With Boltzmann equation in PET-MAD, on a structure that the potential relaxed and DFT didn't, we obtain for K<sub>3</sub>AgO<sub>2</sub> (space group Ibam) (temperature: 300) a mean lattice thermal conductivity at 300 K by the Boltzmann equation in a learned potential of 1.36 W/(m K), a lattice thermal conductivity in its best direction at 300 K by the Boltzmann equation in a learned potential of 1.57 W/(m K), a lattice thermal conductivity in its worst direction at 300 K by the Boltzmann equation in a learned potential of 1.11 W/(m K), a ratio of the best direction's lattice thermal conductivity to the worst's at 300 K by the Boltzmann equation in a learned potential of 1.42, a mean lattice thermal conductivity with one isotope of each element at 300 K by the Boltzmann equation in a learned potential of 1.36 W/(m K) and a mean width of the phonons, as a share of their frequency, at 300 K by the Boltzmann equation in a learned potential of 5.0 %. Calculations on dilithium peroxide (space group C2/m) (temperature: 300) with Boltzmann equation in PET-MAD, on a structure that the potential relaxed and DFT didn't yield a mean lattice thermal conductivity at 300 K by the Boltzmann equation in a learned potential of 10.10 W/(m K), a lattice thermal conductivity in its best direction at 300 K by the Boltzmann equation in a learned potential of 12.05 W/(m K), a lattice thermal conductivity in its worst direction at 300 K by the Boltzmann equation in a learned potential of 8.66 W/(m K), a ratio of the best direction's lattice thermal conductivity to the worst's at 300 K by the Boltzmann equation in a learned potential of 1.39, a mean lattice thermal conductivity with one isotope of each element at 300 K by the Boltzmann equation in a learned potential of 10.18 W/(m K) and a mean width of the phonons, as a share of their frequency, at 300 K by the Boltzmann equation in a learned potential of 3.5 %. Calculations on ZnGeP<sub>2</sub>O<sub>8</sub> (space group C2/m) (temperature: 300) with Boltzmann equation in PET-MAD (on a structure that the potential relaxed and DFT didn't) yield a mean lattice thermal conductivity at 300 K by the Boltzmann equation in a learned potential of 2.90 W/(m K), a lattice thermal conductivity in its best direction at 300 K by the Boltzmann equation in a learned potential of 4.10 W/(m K), a lattice thermal conductivity in its worst direction at 300 K by the Boltzmann equation in a learned potential of 1.40 W/(m K), a ratio of the best direction's lattice thermal conductivity to the worst's at 300 K by the Boltzmann equation in a learned potential of 2.92, a mean lattice thermal conductivity with one isotope of each element at 300 K by the Boltzmann equation in a learned potential of 2.90 W/(m K) and a mean width of the phonons, as a share of their frequency, at 300 K by the Boltzmann equation in a learned potential of 5.4 %. Calculations on AgYTe<sub>2</sub>O<sub>6</sub> (space group P2<sub>1</sub>/c) (temperature: 300) with Boltzmann equation in PET-MAD, on a structure that the potential relaxed and DFT didn't yield a mean lattice thermal conductivity at 300 K by the Boltzmann equation in a learned potential of 0.88 W/(m K), a lattice thermal conductivity in its best direction at 300 K by the Boltzmann equation in a learned potential of 1.05 W/(m K), a lattice thermal conductivity in its worst direction at 300 K by the Boltzmann equation in a learned potential of 0.70 W/(m K), a ratio of the best direction's lattice thermal conductivity to the worst's at 300 K by the Boltzmann equation in a learned potential of 1.51, a mean lattice thermal conductivity with one isotope of each element at 300 K by the Boltzmann equation in a learned potential of 0.88 W/(m K) and a mean width of the phonons, as a share of their frequency, at 300 K by the Boltzmann equation in a learned potential of 7.4 %. Calculations on CsPdTe2 (space group Cmce) (temperature: 300) with Boltzmann equation in PET-MAD, on a structure that the potential relaxed and DFT didn't yield a mean lattice thermal conductivity at 300 K by the Boltzmann equation in a learned potential of 0.23 W/(m K), a lattice thermal conductivity in its best direction at 300 K by the Boltzmann equation in a learned potential of 0.28 W/(m K), a lattice thermal conductivity in its worst direction at 300 K by the Boltzmann equation in a learned potential of 0.17 W/(m K), a ratio of the best direction's lattice thermal conductivity to the worst's at 300 K by the Boltzmann equation in a learned potential of 1.62, a mean lattice thermal conductivity with one isotope of each element at 300 K by the Boltzmann equation in a learned potential of 0.23 W/(m K) and a mean width of the phonons, as a share of their frequency, at 300 K by the Boltzmann equation in a learned potential of 6.2 %. With Boltzmann equation in PET-MAD, on a structure that the potential relaxed and DFT didn't, we obtain for Na<sub>2</sub>CaGeO<sub>4</sub> (space group Pmn2<sub>1</sub>) (temperature: 300) a mean lattice thermal conductivity at 300 K by the Boltzmann equation in a learned potential of 3.05 W/(m K), a lattice thermal conductivity in its best direction at 300 K by the Boltzmann equation in a learned potential of 3.66 W/(m K), a lattice thermal conductivity in its worst direction at 300 K by the Boltzmann equation in a learned potential of 2.46 W/(m K), a ratio of the best direction's lattice thermal conductivity to the worst's at 300 K by the Boltzmann equation in a learned potential of 1.49, a mean lattice thermal conductivity with one isotope of each element at 300 K by the Boltzmann equation in a learned potential of 3.06 W/(m K) and a mean width of the phonons, as a share of their frequency, at 300 K by the Boltzmann equation in a learned potential of 3.7 %. With Boltzmann equation in PET-MAD, on a structure that the potential relaxed and DFT didn't, we obtain for NaBi<sub>2</sub>InO<sub>6</sub> (space group R3) (temperature: 300) a mean lattice thermal conductivity at 300 K by the Boltzmann equation in a learned potential of 3.11 W/(m K), a lattice thermal conductivity in its best direction at 300 K by the Boltzmann equation in a learned potential of 3.30 W/(m K), a lattice thermal conductivity in its worst direction at 300 K by the Boltzmann equation in a learned potential of 2.72 W/(m K), a ratio of the best direction's lattice thermal conductivity to the worst's at 300 K by the Boltzmann equation in a learned potential of 1.21, a mean lattice thermal conductivity with one isotope of each element at 300 K by the Boltzmann equation in a learned potential of 3.11 W/(m K) and a mean width of the phonons, as a share of their frequency, at 300 K by the Boltzmann equation in a learned potential of 3.6 %. Calculations on monoclinic nickel diphosphide (space group C2/c) (temperature: 300) with Boltzmann equation in PET-MAD, on a structure that the potential relaxed and DFT didn't yield a mean lattice thermal conductivity at 300 K by the Boltzmann equation in a learned potential of 52.39 W/(m K), a lattice thermal conductivity in its best direction at 300 K by the Boltzmann equation in a learned potential of 70.02 W/(m K), a lattice thermal conductivity in its worst direction at 300 K by the Boltzmann equation in a learned potential of 28.33 W/(m K), a ratio of the best direction's lattice thermal conductivity to the worst's at 300 K by the Boltzmann equation in a learned potential of 2.47, a mean lattice thermal conductivity with one isotope of each element at 300 K by the Boltzmann equation in a learned potential of 56.00 W/(m K) and a mean width of the phonons, as a share of their frequency, at 300 K by the Boltzmann equation in a learned potential of 0.3 %. With Boltzmann equation in PET-MAD, on a structure that the potential relaxed and DFT didn't, we obtain for ZnSc<sub>2</sub>Se<sub>4</sub> spinel (temperature: 300, grain: 50) a mean lattice thermal conductivity at 300 K by the Boltzmann equation in a learned potential of 7.09 W/(m K), a lattice thermal conductivity in its best direction at 300 K by the Boltzmann equation in a learned potential of 7.09 W/(m K), a lattice thermal conductivity in its worst direction at 300 K by the Boltzmann equation in a learned potential of 7.09 W/(m K), a ratio of the best direction's lattice thermal conductivity to the worst's at 300 K by the Boltzmann equation in a learned potential of 1.00, a mean lattice thermal conductivity with one isotope of each element at 300 K by the Boltzmann equation in a learned potential of 7.23 W/(m K) and a mean width of the phonons, as a share of their frequency, at 300 K by the Boltzmann equation in a learned potential of 1.2 %. With Boltzmann equation in PET-MAD, on a structure that the potential relaxed and DFT didn't, we obtain for Mg<sub>2</sub>HfTiN<sub>4</sub> (space group R-3m) (temperature: 300) a mean lattice thermal conductivity at 300 K by the Boltzmann equation in a learned potential of 4.93 W/(m K), a lattice thermal conductivity in its best direction at 300 K by the Boltzmann equation in a learned potential of 6.41 W/(m K), a lattice thermal conductivity in its worst direction at 300 K by the Boltzmann equation in a learned potential of 1.96 W/(m K), a ratio of the best direction's lattice thermal conductivity to the worst's at 300 K by the Boltzmann equation in a learned potential of 3.27, a mean lattice thermal conductivity with one isotope of each element at 300 K by the Boltzmann equation in a learned potential of 5.00 W/(m K) and a mean width of the phonons, as a share of their frequency, at 300 K by the Boltzmann equation in a learned potential of 7.3 %. Calculations on Zr2SnO6 (space group P-31m) (temperature: 300) with Boltzmann equation in PET-OMAD (on a structure that the potential relaxed and DFT didn't) yield a mean lattice thermal conductivity at 300 K by the Boltzmann equation in a learned potential of 9.50 W/(m K), a lattice thermal conductivity in its best direction at 300 K by the Boltzmann equation in a learned potential of 9.70 W/(m K), a lattice thermal conductivity in its worst direction at 300 K by the Boltzmann equation in a learned potential of 9.00 W/(m K), a ratio of the best direction's lattice thermal conductivity to the worst's at 300 K by the Boltzmann equation in a learned potential of 1.08, a mean lattice thermal conductivity with one isotope of each element at 300 K by the Boltzmann equation in a learned potential of 9.70 W/(m K) and a mean width of the phonons, as a share of their frequency, at 300 K by the Boltzmann equation in a learned potential of 2.6 %. Calculations on K2CuVS4 (space group Fddd) (temperature: 300) with Boltzmann equation in PET-MAD, on a structure that the potential relaxed and DFT didn't yield a mean lattice thermal conductivity at 300 K by the Boltzmann equation in a learned potential of 0.60 W/(m K), a lattice thermal conductivity in its best direction at 300 K by the Boltzmann equation in a learned potential of 1.13 W/(m K), a lattice thermal conductivity in its worst direction at 300 K by the Boltzmann equation in a learned potential of 0.28 W/(m K), a ratio of the best direction's lattice thermal conductivity to the worst's at 300 K by the Boltzmann equation in a learned potential of 4.04, a mean lattice thermal conductivity with one isotope of each element at 300 K by the Boltzmann equation in a learned potential of 0.61 W/(m K) and a mean width of the phonons, as a share of their frequency, at 300 K by the Boltzmann equation in a learned potential of 7.5 %. Calculations on LaZnPO (space group R-3m) (temperature: 300) with Boltzmann equation in PET-MAD (on a structure that the potential relaxed and DFT didn't) yield a mean lattice thermal conductivity at 300 K by the Boltzmann equation in a learned potential of 8.30 W/(m K), a lattice thermal conductivity in its best direction at 300 K by the Boltzmann equation in a learned potential of 9.80 W/(m K), a lattice thermal conductivity in its worst direction at 300 K by the Boltzmann equation in a learned potential of 5.30 W/(m K), a ratio of the best direction's lattice thermal conductivity to the worst's at 300 K by the Boltzmann equation in a learned potential of 1.85, a mean lattice thermal conductivity with one isotope of each element at 300 K by the Boltzmann equation in a learned potential of 8.50 W/(m K) and a mean width of the phonons, as a share of their frequency, at 300 K by the Boltzmann equation in a learned potential of 2.3 %. With Boltzmann equation in PET-OMat, on a structure that the potential relaxed and DFT didn't, we obtain for Cs4UO5 (space group I4/m) (temperature: 300) a mean lattice thermal conductivity at 300 K by the Boltzmann equation in a learned potential of 1.01 W/(m K), a lattice thermal conductivity in its best direction at 300 K by the Boltzmann equation in a learned potential of 1.77 W/(m K), a lattice thermal conductivity in its worst direction at 300 K by the Boltzmann equation in a learned potential of 0.63 W/(m K), a ratio of the best direction's lattice thermal conductivity to the worst's at 300 K by the Boltzmann equation in a learned potential of 2.79, a mean lattice thermal conductivity with one isotope of each element at 300 K by the Boltzmann equation in a learned potential of 1.01 W/(m K) and a mean width of the phonons, as a share of their frequency, at 300 K by the Boltzmann equation in a learned potential of 5.4 %. With Boltzmann equation in PET-MAD, on a structure that the potential relaxed and DFT didn't, we obtain for yttrium digermanate (space group Fd-3m) (temperature: 300, grain: 20) a mean lattice thermal conductivity at 300 K by the Boltzmann equation in a learned potential of 7.88 W/(m K), a lattice thermal conductivity in its best direction at 300 K by the Boltzmann equation in a learned potential of 7.88 W/(m K), a lattice thermal conductivity in its worst direction at 300 K by the Boltzmann equation in a learned potential of 7.88 W/(m K), a ratio of the best direction's lattice thermal conductivity to the worst's at 300 K by the Boltzmann equation in a learned potential of 1.00, a mean lattice thermal conductivity with one isotope of each element at 300 K by the Boltzmann equation in a learned potential of 7.92 W/(m K) and a mean width of the phonons, as a share of their frequency, at 300 K by the Boltzmann equation in a learned potential of 2.0 %. Calculations on Be<sub>3</sub>WN<sub>4</sub> (space group I-42m) (temperature: 300) with Boltzmann equation in PET-MAD, on a structure that the potential relaxed and DFT didn't yield a mean lattice thermal conductivity at 300 K by the Boltzmann equation in a learned potential of 52.72 W/(m K), a lattice thermal conductivity in its best direction at 300 K by the Boltzmann equation in a learned potential of 54.52 W/(m K), a lattice thermal conductivity in its worst direction at 300 K by the Boltzmann equation in a learned potential of 49.12 W/(m K), a ratio of the best direction's lattice thermal conductivity to the worst's at 300 K by the Boltzmann equation in a learned potential of 1.11, a mean lattice thermal conductivity with one isotope of each element at 300 K by the Boltzmann equation in a learned potential of 54.72 W/(m K) and a mean width of the phonons, as a share of their frequency, at 300 K by the Boltzmann equation in a learned potential of 0.4 %. With Boltzmann equation in PET-MAD, on a structure that the potential relaxed and DFT didn't, we obtain for potassium orthotungstate (space group Fd-3m) (temperature: 300) a mean lattice thermal conductivity at 300 K by the Boltzmann equation in a learned potential of 1.70 W/(m K), a lattice thermal conductivity in its best direction at 300 K by the Boltzmann equation in a learned potential of 1.70 W/(m K), a lattice thermal conductivity in its worst direction at 300 K by the Boltzmann equation in a learned potential of 1.70 W/(m K), a ratio of the best direction's lattice thermal conductivity to the worst's at 300 K by the Boltzmann equation in a learned potential of 1.00, a mean lattice thermal conductivity with one isotope of each element at 300 K by the Boltzmann equation in a learned potential of 1.72 W/(m K) and a mean width of the phonons, as a share of their frequency, at 300 K by the Boltzmann equation in a learned potential of 4.7 %. Calculations on lutetium digermanate (space group Fd-3m) (temperature: 300) with Boltzmann equation in PET-MAD, on a structure that the potential relaxed and DFT didn't yield a mean lattice thermal conductivity at 300 K by the Boltzmann equation in a learned potential of 6.04 W/(m K), a lattice thermal conductivity in its best direction at 300 K by the Boltzmann equation in a learned potential of 6.04 W/(m K), a lattice thermal conductivity in its worst direction at 300 K by the Boltzmann equation in a learned potential of 6.04 W/(m K), a ratio of the best direction's lattice thermal conductivity to the worst's at 300 K by the Boltzmann equation in a learned potential of 1.00, a mean lattice thermal conductivity with one isotope of each element at 300 K by the Boltzmann equation in a learned potential of 6.07 W/(m K) and a mean width of the phonons, as a share of their frequency, at 300 K by the Boltzmann equation in a learned potential of 1.9 %. With Boltzmann equation in PET-MAD, on a structure that the potential relaxed and DFT didn't, we obtain for KScSn (space group F-43m) (temperature: 300, grain: 50) a mean lattice thermal conductivity at 300 K by the Boltzmann equation in a learned potential of 1.05 W/(m K), a lattice thermal conductivity in its best direction at 300 K by the Boltzmann equation in a learned potential of 1.05 W/(m K), a lattice thermal conductivity in its worst direction at 300 K by the Boltzmann equation in a learned potential of 1.05 W/(m K), a ratio of the best direction's lattice thermal conductivity to the worst's at 300 K by the Boltzmann equation in a learned potential of 1.00, a mean lattice thermal conductivity with one isotope of each element at 300 K by the Boltzmann equation in a learned potential of 1.06 W/(m K) and a mean width of the phonons, as a share of their frequency, at 300 K by the Boltzmann equation in a learned potential of 7.9 %. With Boltzmann equation in PET-MAD, on a structure that the potential relaxed and DFT didn't, we obtain for CsAgHg3O4 (space group P-42m) (temperature: 300) a mean lattice thermal conductivity at 300 K by the Boltzmann equation in a learned potential of 0.50 W/(m K), a lattice thermal conductivity in its best direction at 300 K by the Boltzmann equation in a learned potential of 0.54 W/(m K), a lattice thermal conductivity in its worst direction at 300 K by the Boltzmann equation in a learned potential of 0.41 W/(m K), a ratio of the best direction's lattice thermal conductivity to the worst's at 300 K by the Boltzmann equation in a learned potential of 1.30, a mean lattice thermal conductivity with one isotope of each element at 300 K by the Boltzmann equation in a learned potential of 0.50 W/(m K) and a mean width of the phonons, as a share of their frequency, at 300 K by the Boltzmann equation in a learned potential of 5.0 %. With Boltzmann equation in PET-MAD, on a structure that the potential relaxed and DFT didn't, we obtain for orthorhombic perovskite lanthanum scandium oxide (temperature: 300) a mean lattice thermal conductivity at 300 K by the Boltzmann equation in a learned potential of 4.20 W/(m K), a mean lattice thermal conductivity with one isotope of each element at 300 K by the Boltzmann equation in a learned potential of 4.21 W/(m K), a mean width of the phonons, as a share of their frequency, at 300 K by the Boltzmann equation in a learned potential of 2.8 %, a share of the lattice thermal conductivity that is tunnelling between modes at 300 K by the Boltzmann equation in a learned potential of 11 %, a share of the heat-carrying phonons' scattering that is by four-phonon collisions at 300 K by the Boltzmann equation in a learned potential of 6 % and a free path beyond which half of the heat is carried at 300 K by the Boltzmann equation in a learned potential of 35.9 nm. Calculations on NaRhO<sub>2</sub> (space group R-3m) (temperature: 300, grain: 20) with Boltzmann equation in PET-MAD, on a structure that the potential relaxed and DFT didn't yield a mean lattice thermal conductivity at 300 K by the Boltzmann equation in a learned potential of 38.17 W/(m K), a lattice thermal conductivity in its best direction at 300 K by the Boltzmann equation in a learned potential of 52.00 W/(m K), a lattice thermal conductivity in its worst direction at 300 K by the Boltzmann equation in a learned potential of 10.51 W/(m K), a ratio of the best direction's lattice thermal conductivity to the worst's at 300 K by the Boltzmann equation in a learned potential of 4.95, a mean lattice thermal conductivity with one isotope of each element at 300 K by the Boltzmann equation in a learned potential of 38.19 W/(m K) and a mean width of the phonons, as a share of their frequency, at 300 K by the Boltzmann equation in a learned potential of 1.2 %. With Boltzmann equation in PET-OMat, on a structure that the potential relaxed and DFT didn't, we obtain for Tl<sub>6</sub>UO<sub>12</sub> (space group R-3) (temperature: 300) a mean lattice thermal conductivity at 300 K by the Boltzmann equation in a learned potential of 1.71 W/(m K), a lattice thermal conductivity in its best direction at 300 K by the Boltzmann equation in a learned potential of 2.06 W/(m K), a lattice thermal conductivity in its worst direction at 300 K by the Boltzmann equation in a learned potential of 1.54 W/(m K), a ratio of the best direction's lattice thermal conductivity to the worst's at 300 K by the Boltzmann equation in a learned potential of 1.33, a mean lattice thermal conductivity with one isotope of each element at 300 K by the Boltzmann equation in a learned potential of 1.72 W/(m K) and a mean width of the phonons, as a share of their frequency, at 300 K by the Boltzmann equation in a learned potential of 6.3 %. With Boltzmann equation in PET-MAD, on a structure that the potential relaxed and DFT didn't, we obtain for Ac<sub>6</sub>MoO<sub>12</sub> (space group R-3) (temperature: 300) a mean lattice thermal conductivity at 300 K by the Boltzmann equation in a learned potential of 3.14 W/(m K), a lattice thermal conductivity in its best direction at 300 K by the Boltzmann equation in a learned potential of 3.65 W/(m K), a lattice thermal conductivity in its worst direction at 300 K by the Boltzmann equation in a learned potential of 2.88 W/(m K), a ratio of the best direction's lattice thermal conductivity to the worst's at 300 K by the Boltzmann equation in a learned potential of 1.27, a mean lattice thermal conductivity with one isotope of each element at 300 K by the Boltzmann equation in a learned potential of 3.14 W/(m K) and a mean width of the phonons, as a share of their frequency, at 300 K by the Boltzmann equation in a learned potential of 3.7 %. Calculations on half-Heusler ZrNiGe (space group F-43m) (temperature: 300) with Boltzmann equation in PET-OMat, on a structure that the potential relaxed and DFT didn't yield a mean lattice thermal conductivity at 300 K by the Boltzmann equation in a learned potential of 18.91 W/(m K), a lattice thermal conductivity in its best direction at 300 K by the Boltzmann equation in a learned potential of 18.91 W/(m K), a lattice thermal conductivity in its worst direction at 300 K by the Boltzmann equation in a learned potential of 18.91 W/(m K), a ratio of the best direction's lattice thermal conductivity to the worst's at 300 K by the Boltzmann equation in a learned potential of 1.00, a mean lattice thermal conductivity with one isotope of each element at 300 K by the Boltzmann equation in a learned potential of 21.81 W/(m K) and a mean width of the phonons, as a share of their frequency, at 300 K by the Boltzmann equation in a learned potential of 0.6 %. With Boltzmann equation in PET-MAD, on a structure that the potential relaxed and DFT didn't, we obtain for PdPt2S6 (space group P3m1) (temperature: 300) a mean lattice thermal conductivity at 300 K by the Boltzmann equation in a learned potential of 95.68 W/(m K), a lattice thermal conductivity in its best direction at 300 K by the Boltzmann equation in a learned potential of 142.94 W/(m K), a lattice thermal conductivity in its worst direction at 300 K by the Boltzmann equation in a learned potential of 1.17 W/(m K), a ratio of the best direction's lattice thermal conductivity to the worst's at 300 K by the Boltzmann equation in a learned potential of 122.49, a mean lattice thermal conductivity with one isotope of each element at 300 K by the Boltzmann equation in a learned potential of 104.0 W/(m K) and a mean width of the phonons, as a share of their frequency, at 300 K by the Boltzmann equation in a learned potential of 0.3 %. Calculations on RbNaNb<sub>2</sub>S<sub>4</sub> (space group P-3m1) (temperature: 300) with Boltzmann equation in PET-MAD, on a structure that the potential relaxed and DFT didn't yield a mean lattice thermal conductivity at 300 K by the Boltzmann equation in a learned potential of 9.38 W/(m K), a lattice thermal conductivity in its best direction at 300 K by the Boltzmann equation in a learned potential of 12.77 W/(m K), a lattice thermal conductivity in its worst direction at 300 K by the Boltzmann equation in a learned potential of 2.60 W/(m K), a ratio of the best direction's lattice thermal conductivity to the worst's at 300 K by the Boltzmann equation in a learned potential of 4.90, a mean lattice thermal conductivity with one isotope of each element at 300 K by the Boltzmann equation in a learned potential of 9.49 W/(m K) and a mean width of the phonons, as a share of their frequency, at 300 K by the Boltzmann equation in a learned potential of 0.9 %. Calculations on NaAg<sub>2</sub>SbO<sub>4</sub> (space group P2/c) (temperature: 300) with Boltzmann equation in PET-MAD, on a structure that the potential relaxed and DFT didn't yield a mean lattice thermal conductivity at 300 K by the Boltzmann equation in a learned potential of 1.08 W/(m K), a lattice thermal conductivity in its best direction at 300 K by the Boltzmann equation in a learned potential of 1.52 W/(m K), a lattice thermal conductivity in its worst direction at 300 K by the Boltzmann equation in a learned potential of 0.85 W/(m K), a ratio of the best direction's lattice thermal conductivity to the worst's at 300 K by the Boltzmann equation in a learned potential of 1.78, a mean lattice thermal conductivity with one isotope of each element at 300 K by the Boltzmann equation in a learned potential of 1.08 W/(m K) and a mean width of the phonons, as a share of their frequency, at 300 K by the Boltzmann equation in a learned potential of 5.7 %. Calculations on Ca2HgF6 (space group P-3m1) (temperature: 300) with Boltzmann equation in PET-MAD, on a structure that the potential relaxed and DFT didn't yield a mean lattice thermal conductivity at 300 K by the Boltzmann equation in a learned potential of 2.83 W/(m K), a lattice thermal conductivity in its best direction at 300 K by the Boltzmann equation in a learned potential of 3.06 W/(m K), a lattice thermal conductivity in its worst direction at 300 K by the Boltzmann equation in a learned potential of 2.38 W/(m K), a ratio of the best direction's lattice thermal conductivity to the worst's at 300 K by the Boltzmann equation in a learned potential of 1.28, a mean lattice thermal conductivity with one isotope of each element at 300 K by the Boltzmann equation in a learned potential of 2.85 W/(m K) and a mean width of the phonons, as a share of their frequency, at 300 K by the Boltzmann equation in a learned potential of 6.0 %. With Boltzmann equation in PET-OMAD (on a structure that the potential relaxed and DFT didn't), we obtain for chalcopyrite copper gallium ditelluride (space group I-42d) (temperature: 300) a mean lattice thermal conductivity at 300 K by the Boltzmann equation in a learned potential of 10.00 W/(m K), a lattice thermal conductivity in its best direction at 300 K by the Boltzmann equation in a learned potential of 10.10 W/(m K), a lattice thermal conductivity in its worst direction at 300 K by the Boltzmann equation in a learned potential of 9.80 W/(m K), a ratio of the best direction's lattice thermal conductivity to the worst's at 300 K by the Boltzmann equation in a learned potential of 1.04, a mean lattice thermal conductivity with one isotope of each element at 300 K by the Boltzmann equation in a learned potential of 10.20 W/(m K) and a mean width of the phonons, as a share of their frequency, at 300 K by the Boltzmann equation in a learned potential of 1.3 %. In experiments on CuGaTe2 (I-42d), the thermal conductivity is 5.5 W/(m K) (polycrystal, 97% dense, 300 K, absolute steady-state method). With Boltzmann equation in PET-MAD, on a structure that the potential relaxed and DFT didn't, we obtain for BiTaO4 (space group Pnna) (temperature: 300) a mean lattice thermal conductivity at 300 K by the Boltzmann equation in a learned potential of 3.66 W/(m K), a lattice thermal conductivity in its best direction at 300 K by the Boltzmann equation in a learned potential of 4.77 W/(m K), a lattice thermal conductivity in its worst direction at 300 K by the Boltzmann equation in a learned potential of 3.06 W/(m K), a ratio of the best direction's lattice thermal conductivity to the worst's at 300 K by the Boltzmann equation in a learned potential of 1.56, a mean lattice thermal conductivity with one isotope of each element at 300 K by the Boltzmann equation in a learned potential of 3.66 W/(m K) and a mean width of the phonons, as a share of their frequency, at 300 K by the Boltzmann equation in a learned potential of 2.6 %. With Boltzmann equation in PET-MAD, on a structure that the potential relaxed and DFT didn't, we obtain for Na<sub>2</sub>Ca<sub>5</sub>I<sub>12</sub> (space group P-1) (temperature: 300) a mean lattice thermal conductivity at 300 K by the Boltzmann equation in a learned potential of 0.43 W/(m K), a lattice thermal conductivity in its best direction at 300 K by the Boltzmann equation in a learned potential of 0.59 W/(m K), a lattice thermal conductivity in its worst direction at 300 K by the Boltzmann equation in a learned potential of 0.21 W/(m K), a ratio of the best direction's lattice thermal conductivity to the worst's at 300 K by the Boltzmann equation in a learned potential of 2.78, a mean lattice thermal conductivity with one isotope of each element at 300 K by the Boltzmann equation in a learned potential of 0.43 W/(m K) and a mean width of the phonons, as a share of their frequency, at 300 K by the Boltzmann equation in a learned potential of 5.0 %.